Hf2Zr2TiS10 (Cm)
functional: M06-2X
calculated widest gap near the Fermi level: 3.851 eV
calculated gap between filled and empty levels: 3.851 eV

Mo2SeS3 (Pm), free-standing 2D crystal, number of layers: 3
functional: r²SCAN+D3(BJ)
remark: doubtful
ionization potential: 5.81 eV

intermetallic Fe5Co7 (P3m1)
functional: HISS
remark: doubtful: the cells may be in different spin or electronic states, so their differences needn't come from the stated change
density of states within about 0.4 eV of the Fermi level: 0.329 states/eV per atom
spin polarisation near the Fermi level: -39.75 %

V3Si2 (vanadium silicide) (P4/mbm), (100) surface, 9.5 Å slab
functional: r2SCAN
surface energy: 2.77 J/m²

Sn3Ti2SSe9 (P1), bromine atom occupying a selenium lattice site (Br_Se) (site 6 of 9), 1 out of 18
functional: rVV10
density of states within about 0.4 eV of the Fermi level: 0.327 states/eV per atom

cubic antiperovskite SnSr3O
functional: r2SCAN
longitudinal speed of sound in a polycrystal: 4.597 km/s
transverse speed of sound in a polycrystal: 2.874 km/s
elastic Debye temperature: 312.9 K

Sc4Pt2PdCu (R-3m), neutral Pd vacancy, 32-atom cell
functional: PBEsol
density of states within about 0.4 eV of the Fermi level: 0.705 states/eV per atom

In4AlAs5 (I-4), (100) surface, 14.2 Å film
functional: r²SCAN+rVV10
electron affinity: 3.83 eV

ZrAg2RbCsTe4 (P2), bismuth atom occupying a tellurium lattice site (Bi_Te) (site 1 of 2), 1 out of 16
functional: r²SCAN+rVV10
calculated widest gap near the Fermi level: 0.879 eV
calculated gap between filled and empty levels: 0.502 eV

intermetallic ZrTiZn4 (F-43m), lithium atom occupying a zinc lattice site (Li_Zn), 1 out of 16
functional: r2SCAN
substitution energy: 0.63 eV

Y2Pt8P (Cm), neutral Pt vacancy (site 4 of 5), 33-atom cell
functional: r2SCAN
largest shift of a host atom: 0.233 Å

Ge2SSe (Pmc21), free-standing 2D crystal, number of layers: 3
functional: LDA (VWN)
calculated band gap: 0.92 eV
expt.: bulk Ge2SSe (alloy, Pnma): band gap 1.38 eV (polarised absorption and photoreflectance)

intermetallic Ni3Au2CuSn6 (P-31m), (10-10) surface, 18.3 Å slab
functional: N12
calculated band gap: 0.00 eV

ScSbO4 (P21/c), (001) surface, 7.9 Å slab
functional: LDA
electron affinity: 4.90 eV

PtZrSSe3 (Cm), free-standing 2D crystal, number of layers: 1
functional: rVV10
remark: doubtful
ionization potential: 5.57 eV

intermetallic Ir3Ni7 (C2/m), (100) surface, 12.6 Å slab
functional: r2SCAN
mean distance to the nearest neighbour: 2.464 Å
distance between the film's outermost nuclei: 11.17 Å
shortest distance between two atoms: 2.396 Å

ilmenite-type MgGeO3 (R-3), (10-11) surface, 12.3 Å film
functional: HSE06
calculated band gap: 4.29 eV
expt.: bulk MgGeO3 (Pbca): optical gap 5.68 eV (polycrystal, 295 K, diffuse reflectance)

ZrTi4NbN6 (P3m1), neutral O interstitial, 48-atom cell, from the pure elements
functional: HSE06
remark: doubtful: it includes the strain energy of another functional's geometry
formation energy: 1.02 eV

Al2Ga2N3P (R3m), (11-20) surface, 8.2 Å slab
functional: HISS
ionization potential: 5.16 eV

Ti3Pt4Si4 (titanium platinum silicide) (C2/m), neutral titanium vacancy (V_Ti) (14-fold site), vs. pure elements, 33 atoms/cell
functional: PET-OMAD-S (machine-learned potential)
formation energy: 1.58 eV

SrNiF4 (Cmc21), (010) surface, 14.3 Å film
functional: r²SCAN+rVV10
remark: not the ground state
ionization potential: 6.07 eV

Ti2CAs (R-3m), (11-20) surface, 4.8 Å slab
functional: PBEsol
density of states within about 0.2 eV of the Fermi level: 0.589 states/eV per atom

Sr2BaSi3O9 (R3m)
functional: revTPSS
remark: doubtful: it includes the strain energy of another functional's geometry
formation energy: -2.88 eV per atom

Cd2HgZn2S5 (cadmium mercury zinc sulfide) (Cm), (010) surface, 7.9 Å slab
functional: HSEsol
electron affinity: 4.01 eV

SrAg2RhF8 (strontium silver rhodium fluoride) (P2/m), neutral silver vacancy (V_Ag), vs. pure elements, 36 atoms/cell
functional: PBEsol
remark: doubtful: the cell isn't fully relaxed
formation energy: 0.67 eV

intermetallic TiMo3 (P21/m)
functional: HSE06
calculated band gap: 0.00 eV

intermetallic Y4HfRh5 (P4/mmm), (110) surface, 4.7 Å slab
functional: r2SCAN
surface energy: 1.31 J/m²

intermetallic CoPtPdNi (I-4m2), (100) surface, 7.5 Å slab
functional: BLYP
remark: doubtful: it includes the strain energy of another functional's geometry
surface energy: 1.20 J/m²

Y8Sb3Te4 (C2/m), S substituting for Te (site 3 of 3), 1 in 8
functional: r²SCAN+SOC
density of states within about 0.4 eV of the Fermi level: 0.453 states/eV per atom

Ba2TiSnO6 (barium titanium tin oxide) (Pmm2), phosphorus atom occupying an oxygen lattice site (P_O) (site 1 of 5), 1 out of 24
functional: MS-PBEl
remark: doubtful: it includes the strain energy of another functional's geometry
substitution energy: 6.95 eV

intermetallic WCr4Al (F-43m), manganese atom occupying a chromium lattice site (Mn_Cr), 1 out of 16
functional: r2SCAN
density of states within about 0.4 eV of the Fermi level: 0.669 states/eV per atom

magnesium orthogermanate (Fddd)
functional: vdW-DF2
remark: doubtful: it includes the strain energy of another functional's geometry
formation energy: -2.50 eV per atom